Calculated properties

Formula & Space group & Case & experiment & Theory & Remark & Result \\
\hline
trigonal Ru$_7$RhNi$_2$ & P3m1 & - & - & PBEsol+SOC & - & density of states within about 0.2 eV of the Fermi level 1.005 states/eV per atom \\
rhombohedral Ta$_2$Nb$_3$Ti$_2$ & R$\bar{3}$m & at the lattice parameters of Ta$_2$W$_3$Ti$_2$ & - & LDA & - & density of states within about 0.2 eV of the Fermi level 1.653 states/eV per atom \\
cubic perovskite lanthanum iron oxide & - & - & LaFeO3 (orthorhombic perovskite, Pnma): ordered moment = 4.6 μB (for Fe) & rev-vdW-DF2 & - & density of states within about 0.2 eV of the Fermi level 0.544 states/eV per atom; spin polarisation near the Fermi level -67.66 %; largest spin moment on one atom 2.365 μB \\
Cr2GaC MAX phase & P63/mmc & -1% biaxial strain in the (0001) plane & - & AM05 & - & density of states within about 0.2 eV of the Fermi level 0.801 states/eV per atom \\
tetragonal BaSc$_4$Ga$_5$ & P4/mmm & - & - & PBEsol & doubtful & density of states within about 0.2 eV of the Fermi level 0.541 states/eV per atom \\
rhombohedral Cu$_3$Se$_2$ & R32 & at p = 16 GPa & - & HISS & - & density of states within about 0.2 eV of the Fermi level 0.363 states/eV per atom \\
cubic Fe$_7$Al & Fm$\bar{3}$m & - & - & PBEsol+SOC & - & density of states within about 0.2 eV of the Fermi level 1.292 states/eV per atom; largest orbital moment on one atom, in size 0.077 μB \\
Hf2MnIr2NiAl2 & P-4m2 & - & - & r²SCAN & - & density of states within about 0.2 eV of the Fermi level 0.439 states/eV per atom; shear modulus (Hill average) 86.20 GPa; Young's modulus (Hill average) 226.9 GPa; elastic constant C11 337.5 GPa; elastic constant C12 117.7 GPa; elastic constant C13 164.3 GPa \\
orthorhombic Fe$_4$PtPdNi$_2$ & Cmmm & - & - & HSE03 & - & density of states within about 0.2 eV of the Fermi level 0.474 states/eV per atom; spin polarisation near the Fermi level -57.72 %; largest spin moment on one atom 3.305 μB \\
orthorhombic PdPt$_5$Ge$_3$ & Amm2 & - & - & PBEsol+SOC & - & density of states within about 0.2 eV of the Fermi level 0.222 states/eV per atom \\
V2Pd3 & I4/mmm & - & - & MS0 & - & density of states within about 0.2 eV of the Fermi level 0.868 states/eV per atom \\
Ru2CoNiAl4 & P4mm & - & - & r²SCAN & - & density of states within about 0.2 eV of the Fermi level 0.477 states/eV per atom; shear modulus (Hill average) 119.0 GPa; Young's modulus (Hill average) 298.0 GPa; elastic constant C11 324.3 GPa; elastic constant C12 136.1 GPa; elastic constant C13 132.9 GPa \\